compound, space group, system, measured, functional, remark, result
Mg2Sc2AlGaO8, Pm, -, -, GGA-PBEsol, -, calculated E_g^dir 3.676 eV
IrCo3GeSi3, R3, +1% uniaxial deformation along [11-20], -, SevenNet-0 (machine-learned potential), -, E(ε) − E(0) 0.560 meV per atom; uniaxial stress (tension positive) 1.455 GPa
hcp lutetium, -, at 4 GPa, Lu (P63/mmc) at ambient pressure: volume = 29.69 Å³/atom (diffraction), vdW-DF2, -, cell volume per atom 28 A^3/atom
Ba2ZrTiO6 (barium zirconium titanium oxide), Fm-3m, -, -, GGA-PBE, -, E − E(P4mm) 4.90 meV per atom
Hg3S2Se, P31m, -, -, DFT-LDA, doubtful: it includes the strain energy of another functional's geometry, heat of formation -0.2 eV/atom
Al2PAs, P-4m2, in the unit cell of Ga2PAs, -, GGA-PBE, -, calculated E_g^dir 1.560 eV
Pb2ZrTiO6, P4/mmm, -, -, r2SCAN meta-GGA, -, calculated band gap E_g 2.7 eV
AlGaO3 (aluminum gallium oxide), R-3, ε_biax = -1.5% in the (0001) plane, "AlGaO3 (alloy, R-3c): band gap = 6.45 eV (film, XPS energy-loss onset)", GGA-PBE, -, calculated band gap E_g 4.3 eV
Ge5As3, Pm-3m, -, -, PET-OMAD-S (machine-learned potential), -, bulk modulus K 78 GPa
NaCl-type zinc(II) sulfide, -, -, "ZnS (β, F-43m): band gap = 3.6 eV (0 K)", DFT-LDA, -, calculated band gap E_g 0.0 eV
InGa5P3As3, Cm, -, -, GGA-PBEsol, -, shortest bond length from P to its first coordination sphere 2.349 Å; largest P–ligand distance in the first coordination shell 2.525 Å
InGaAsSb, R3m, -1.5% biaxial strain in the (0001) plane, -, PET-MAD-S 1.6 (machine-learned potential), -, cell volume per atom 28 A^3/atom
Mo2Ti2Si3Ge, Pm, ε_biax = -1% in the (001) plane, -, GGA-PBEsol, -, mean density of states in a window of roughly ±0.2 eV centred on E_F 0.448 states/eV per atom; E(ε) − E(0) 1.786 meV per atom; mean in-plane normal stress in the tension-positive convention -2.098 GPa
magnesium germanium nitride, P3m1, -, -, GGA-PBEsol, -, stiffness matrix element C44 53.75 GPa
zinc metasilicate, R32, +3% uniaxial deformation along [11-20], -, GGA-PBEsol, -, calculated E_g^dir 3.425 eV
NbMoV2O8 (niobium molybdenum vanadium oxide), Pmmm, -, -, GGA-PBE, -, cell volume per atom 11 A^3/atom
B2 nickel monoaluminide, -, ε_biax = -0.75% in the (111) plane, unstrained NiAl (Pm-3m): volume = 11.96 Å³/atom (diffraction), rSCAN, -, cell volume per atom 12 A^3/atom
CdZnW2O8 (cadmium zinc tungsten oxide), P2, ε_biax = +1.5% in the (010) plane, -, GGA-PBEsol, doubtful, hole eff. mass (directional harmonic avg.) 1.478 m_e
GaAlN2 (gallium aluminum nitride), P3m1, ε_biax = -1% in the (0001) plane, -, GGA-PBEsol, -, lattice parameter a 3.117 Å; lattice parameter c 5.126 Å; volumetric mass density 4.803 g/cm^3; average nearest-neighbor distance ⟨d_NN⟩ 1.902 Å; shortest bond length from Ga to its first coordination sphere 1.924 Å; largest Ga–ligand distance in the first coordination shell 1.958 Å
Ga3AlAs4 (gallium aluminum arsenide), Cm, ε_biax = +1% in the (001) plane, -, GGA-PBEsol, without LO-TO splitting, highest-frequency Γ mode without LO–TO splitting 350 cm⁻¹
Hg2FI, I4mm, -, -, r2SCAN meta-GGA, -, cell volume per atom 31 A^3/atom
NaMgAs (sodium magnesium arsenide), P4/nmm, -, volume = 23.26 Å³/atom (diffraction), r2SCAN meta-GGA, -, cell volume per atom 23 A^3/atom
Ca3BN3, P4/mmm, -, -, GGA-PBEsol, -, calculated band gap E_g 0.5 eV
GeSb2Se2Te2, I-4m2, -, -, MACE-MPA-0 (machine-learned potential), -, cell volume per atom 29 A^3/atom
L10 NiZn, -, -, -, GGA-PBE, without LO-TO splitting, highest-frequency Γ mode without LO–TO splitting 249 cm⁻¹
Al3P2Sb, P3m1, -, -, r2SCAN meta-GGA, -, bulk modulus K 75 GPa
double perovskite Cs2NaInF6, -, -, volume = 17.65 Å³/atom (diffraction), r2SCAN meta-GGA, -, cell volume per atom 18 A^3/atom
Ag6Cu6Sn3Sb (silver copper tin antimonide), Pmm2, ε_biax = -1.5% in the (001) plane, -, GGA-PBEsol, -, lattice parameter a 4.444 Å; length of lattice vector b 5.696 Å; lattice parameter c 10.22 Å; volumetric mass density 9.672 g/cm^3; average nearest-neighbor distance ⟨d_NN⟩ 2.738 Å; shortest bond length from Ag to its first coordination sphere 2.688 Å
HfZrS2Se2, -, two-dimensional crystal, -, PET-OMat-S+D3(BJ) (machine-learned potential), without LO-TO splitting, highest-frequency Γ mode without LO–TO splitting 306 cm⁻¹
Co6Al2C, P4/mmm, -, -, MACE-MPA-0 (machine-learned potential), -, bulk modulus K 201 GPa
wurtzite MgS, P63mc, -1.6% biaxial strain in the (0001) plane, -, PBE0@PBE, -, calculated E_g^dir 5.344 eV
Zr-V-W-Re compound Zr4V4W3Re, C2/m, +2% uniaxial deformation along [100], -, PET-OMat-S (machine-learned potential), -, cell volume per atom 18 A^3/atom